Calculated properties

Q: What does DFT-PBEsol give for Mg2STe (#8)?
A: The volume is 27.4 Å³/atom.

Q: What does PET-MAD-S 1.6 (machine-learned potential) give for PbPd2O3 (#65)?
A: The volume is 14.7 Å³/atom.

Task: estimate the DFT (LDA) result for sudburyite (PdSb) (P63/mmc).
Answer: volume 19.6 Å³/atom
Measurements on PdSb (P63/mmc) find a volume of 20.10 Å³/atom (diffraction).

Task: estimate the PET-OMat-S (machine-learned potential) result for Nb2RhGa (#47).
Answer: volume 16.2 Å³/atom

Task: estimate the SevenNet-l3i5 (machine-learned potential) result for blue gold (AuIn2).
Answer: volume 25.0 Å³/atom
Measurements on it find a volume of 22.91 Å³/atom (diffraction).

Q: What does DFT-PBEsol give for spinel MgAl2S4?
A: The volume is 18.7 Å³/atom.
When MgAl2S4 (Pnma) is measured, the volume is 19.10 Å³/atom (diffraction).

Task: estimate the PET-MAD-S 1.6 (machine-learned potential) result for Ni2AuSn (#63).
Answer: volume 14.5 Å³/atom

Task: estimate the DFT-PBEsol result for SiSn (Fm-3m).
Answer: volume 21.7 Å³/atom

Task: estimate the DFT-r2SCAN result for α-WP2 (uniaxially strained by +2.4% along [001]).
Answer: volume 14.9 Å³/atom
In experiments on unstrained WP2 (C2/m), the volume is 14.60 Å³/atom (diffraction).

Task: estimate the DFT (LDA) result for HfNbV2O8 (#12) (nonmagnetic calculation).
Answer: volume 10.6 Å³/atom

Task: estimate the DFT-PBE result for PtPdGe2 (#26).
Answer: volume 16.8 Å³/atom

Q: What does DFT-PBE give for TiNbCo6 (#123)?
A: The volume is 11.9 Å³/atom.